Computed values

[at 1064 nm, r²SCAN carried to HSE06's gap by Miller's rule] CaGeN2 (space group #122), wavelength: 1064: maximum phase-matched d_eff at 1064 nm = 7.26 pm/V, squared phase-matched non-linear coefficient over refractive index cubed at 1064 nm = 4.691 pm²/V², orientationally averaged second-order non-linear coefficient d for a 1064 nm pump = 6.15 pm/V, max. d_SHG (all polarizations parallel, λ = 1064 nm) = 8.41 pm/V
[HSE06] Hg3Ta2O2F8 (space group #14): computed VBM–CBM gap = 2.84 eV
[Boltzmann equation in r²SCAN] CuGaGe2P4 (space group #82), temperature: 300: r2SCAN direction-averaged lattice thermal conductivity κL at 300 K = 50.6 W/m·K
[r2SCAN] OsPTe (space group P21/c): volume per atom = 18.8 Å³/atom
[r2SCAN] BaTb2CoO5 (space group #71): fully quasi-harmonic mean linear thermal expansivity at T = 300 K computed with r2SCAN = 11.7 ppm/°C, proportion of the positive part of the thermal expansion coefficient α at 300 K cancelled by phonons with Grüneisen parameter γ < 0, from the r2SCAN functional = 5 %
[r²SCAN+rVV10] KYHgTe3 (space group #63), gap: own, wavelength: 2000, thickness: 500: birefringence at 2000 nm = 0.229
[r2SCAN] Mg3InSb3 (space group #20): ΔHf = -0.38 eV/atom
[PBEsol] ThGe2O6 (space group #155): density = 7.66 g/cm^3
[HSE06] Föppl-structure lithium peroxide: computed lowest direct bandgap = 4.28 eV [experiment: optical gap = 3.0 eV (powder, 295 K, UV/Vis diffuse reflectance)]
[r2SCAN] PbTaSeS (space group P3m1): ΔHf = -0.88 eV/atom
[r2SCAN] KCaIrH6 (space group P3m1): density = 3.88 g/cm^3, cohesion energy = 3.23 eV/atom
[HSE06] VMoO5(OH) (space group #8): computed lowest direct bandgap = 4.39 eV
[r2SCAN] Yb3AlC (space group #221): density = 8.16 g/cm^3, signed distance to the hull of all other phases (positive above) = 78 meV/atom, cohesion energy = 3.66 eV/atom, N(EF) = 2.34 per eV per atom
[HSE06 with spin-orbit coupling] Bi3TeBr7 (space group #160): single-axis share of the spin texture at the conduction band minimum in HSE06 = 50 %, spin splitting at the bottom of the conduction band with the HSE06 hybrid functional = 13 meV, bandgap calculated using HSE06 with SOC = 1.80 eV, uniaxial share of the spin texture around the valence band maximum, calculated with HSE06 = 50 %, HSE06 spin splitting at the valence band maximum = 100 meV, Rashba parameter at the conduction band minimum (HSE06) = 0.40 eV Å
[PBEsol] BaRhIrAs2 (space group #119): ω_log = 12.1 meV, defect-free London length λL = 59 nm, clean-limit coherence length = 361 nm, superconducting gap variation over the Fermi surface = 42 %, twice the first moment of the Eliashberg function α²F(ω) = 125 meV²
[r2SCAN] BaCa(CO3)2 (space group R32): clamped-ion permittivity ε∞ computed with the r2SCAN functional = 2.65